Calculated properties

Q: What does r2SCAN give for Ba6Y2Ga4O15 (space group P2/c)?
A: The E_form is -2.89 eV/atom.

Q: What does r2SCAN give for orthorhombic LaCuNb2O7Cl (space group Pbam, orthorhombic)?
A: The E_form is -2.69 eV/atom.

Q: What does r2SCAN+rVV10 give for monoclinic La6CTe5 (space group C2/m, monoclinic)?
A: The E_form is -1.56 eV/atom.

Task: estimate the r2SCAN+rVV10 result for monoclinic CsCrP2Se2S5 (space group C2, monoclinic).
Answer: E_form -0.69 eV/atom

Task: estimate the r2SCAN result for beta-aluminum hydride.
Answer: E_form -0.06 eV/atom
In experiments on it, the formation enthalpy is -8.001 kJ/mol (powder, DSC).

Task: estimate the r2SCAN+rVV10 result for monoclinic Cs3P2 (space group C2/c, monoclinic).
Answer: E_form -0.52 eV/atom

Q: What does r2SCAN give for PtAu2Sn4 (space group C2/m)?
A: The E_form is -0.21 eV/atom.

Task: estimate the r2SCAN result for Y3Ag4Al4 (space group Immm).
Answer: E_form -0.39 eV/atom

Q: What does r2SCAN give for cubic SmPd3S4 (space group Pm-3n, cubic)?
A: The E_form is -1.07 eV/atom.

Task: estimate the r2SCAN+rVV10 result for cubic Rb2PaI6 (space group Fm-3m, cubic).
Answer: E_form -1.43 eV/atom

Q: What does r2SCAN+rVV10 give for monoclinic C10H4Br4N2 (space group Cc, monoclinic)?
A: The E_form is 0.10 eV/atom.

Task: estimate the r2SCAN result for cubic Fe2RhGa (space group F-43m, cubic).
Answer: E_form -0.29 eV/atom